When orthorhombic Na4Mn4P3N (space group Cmcm) is calculated with r2SCAN meta-GGA, the calculated band gap is 0.83 eV. We ran HSE06 hybrid DFT on cubic CrFeBe4 (space group F-43m) and found that its calculated band gap is 0.00 eV. We ran HSE06 hybrid DFT on cubic barium difluoride and found that its calculated band gap is 8.76 eV. As measured, it has a band gap of 11.0 eV (cubic fluorite). When BaTa2O6 (space group P-31m) is calculated with G0W0 with spin-orbit coupling, the calculated band gap is 6.56 eV. Experimentally, BaTa2O6 (orthorhombic) has a band gap of 4.1 eV. We ran GGA-PBE on LiTi2B6 (space group P6/mmm) and found that its calculated band gap is 0.00 eV. When tetragonal Rb2CuAlP2 (space group P4_2/m) is calculated with HSE06 hybrid DFT, the calculated band gap is 2.24 eV. We ran HSE06 hybrid DFT on tetragonal TlGaF4 (space group P4/mbm) and found that its calculated band gap is 5.43 eV. When tetragonal NaLaOS (space group P4/nmm) is calculated with r²SCANh, the calculated band gap is 4.31 eV. We ran HSE06 hybrid DFT on NpCm2O5 (space group R-3m) and found that its calculated band gap is 3.13 eV. When monoclinic Be2B2O5 (space group C2/c) is calculated with HSE06 hybrid DFT, the calculated band gap is 8.25 eV. We ran HSE06 hybrid DFT on monoclinic NaCuNb2S4 (space group P2/m) and found that its calculated band gap is 0.50 eV. We ran GW (G0W0 from r²SCAN) on orthorhombic HfGeTe4 (space group Cmc2_1) (start: r²SCAN) and found that its calculated band gap is 0.85 eV. Measurements on HfGeTe4 (Cmc21) find a band gap of 0.6 eV (UV-vis-NIR absorption). We ran HSE06 hybrid DFT on orthorhombic ThSe2S (space group Pnma) and found that its calculated band gap is 2.03 eV. We ran HSE06 hybrid DFT on cubic antimony sulphoiodide (space group F-43m) and found that its calculated band gap is 1.97 eV. As measured, SbSI (phase not stated) has a band gap of 1.8 eV (indirect, microrods). We ran r2SCAN meta-GGA on hexagonal Ti2MoN3 (space group P-62m) and found that its calculated band gap is 0.00 eV. We ran GGA-PBE on trigonal dilithium hexafluorozirconate and found that its calculated band gap is 6.76 eV. We ran DD-r²SCANH with spin-orbit coupling on monoclinic zinc tungsten oxide and found that its calculated band gap is 5.04 eV. We ran HSEsol on CdBr2 (space group P-3m1) and found that its calculated band gap is 4.11 eV. Measurements on CdBr2 (R-3m) find a band gap of 4.5 eV. When monoclinic ordered In0.2Al0.8As (space group Cc) is calculated with HSE06 hybrid DFT, the calculated band gap is 2.27 eV. We ran HSE06 hybrid DFT on cubic Ba2LaTaO6 (space group Fm-3m) and found that its calculated band gap is 4.99 eV. We ran r²SCAN+rVV10 on cubic Ca3AsI3 (space group I4_132) and found that its calculated band gap is 2.28 eV. We ran r²SCANh on NaLi3TiO4 (space group Fmm2) and found that its calculated band gap is 6.20 eV. When monoclinic Cs2RbTaS4 (space group P2_1/c) is calculated with HSE06 hybrid DFT, the calculated band gap is 3.90 eV. When PrFeCo4 (space group P-6m2) is calculated with r2SCAN meta-GGA (remark: 4f levels left out), the calculated band gap is 0.00 eV.